Computed values

According to r2SCAN+D3(BJ)-ATM, Nb on a lattice site in body-centered tetragonal In (on 1 of 32 sublattice sites) (remark: doubtful) has a ΔE_sub of 1.02 eV.
At the PBE0 level, K2MnSe2 (Ibam) (remark: not the ground state) shows a theoretical largest spacing between adjacent energy levels near the Fermi level of 3.309 eV, a theoretical E_gap (HOMO-LUMO) of 3.309 eV and a maximum spin magnetic moment on a single atom of 4.468 μB.
At the r2SCAN+rVV10 level, a nanosheet of LiCrBr4 (P2/m) (thickness 1 layer) shows a cleavage energy Ecl of 0.23 J/m2.
According to HISS, the neutral La self-interstitial in La3W2N6 (I4/mmm) (33-atom simulation cell) has a density of electronic states g(E) within roughly 0.4 eV on either side of the Fermi level of 0.248 states/eV per atom.
At the SCAN+rVV10 level, a thin (010)-oriented layer of Ti2GaGe3 (approximately 11 Å thick, indexed in the ordered unit cell, with Hf on the outermost Ti sites) shows a density of electronic states g(E) within roughly 0.2 eV on either side of the Fermi level of 0.560 states/eV per atom.
At the HSE level, a (10-10) slab of α-UO3 (P-3m1) (film thickness 9.8 Å) shows a theoretical Eg^dir of 3.085 eV. In experiments on bulk UO3 (P21), the band gap is 2.17 eV (experimental value quoted from Idriss).
According to WC, Si substituting for Al (next to 8 Ag and 4 Al) in Ag5Al3 (P-4m2) (1 in 12) has a density of electronic states g(E) within roughly 0.4 eV on either side of the Fermi level of 0.291 states/eV per atom.
At the HSE level, a neutral Ti vacancy (14-fold site) in Ti6IrGe2 (P-62m) (27-atom cell) shows a density of electronic states g(E) within roughly 0.4 eV on either side of the Fermi level of 0.692 states/eV per atom.
At the r²SCAN level, a substitutional Ag impurity at the Zr site (6-fold site) in hexagonal ZrO (P-62m) (on 1 of 18 sublattice sites) shows a lattice constant a of 5.319 angstrom, a c-axis length of 3.180 angstrom, an average distance from the dopant site to its 6 nearest neighbors of 2.399 angstrom and a relative variation of the volume per atom of 0.908 %.
At the r²SCAN level, tetragonal spinel NiCr2O4 shows a density of electronic states g(E) within roughly 0.4 eV on either side of the Fermi level of 0.505 states/eV per atom, a spin polarization near EF of -40.90 % and a maximum spin magnetic moment on a single atom of 2.601 μB. When NiCr2O4 (Fddd) is measured, the ordered moment is 1.83 μB (for Ni, 2 K, neutron powder diffraction).
According to GGA-PBEsol, neutral Ga on the Hf site (site 2 of 2) in Hf4GaAsN2 (P-6m2) (32-atom simulation cell) has a density of electronic states g(E) within roughly 0.4 eV on either side of the Fermi level of 0.334 states/eV per atom.
According to optB88-vdW, a (11-20) slab of Pd3Au2In2Sn (R3m) (film thickness 11.1 Å) has a theoretical electronic band gap of 0.00 eV.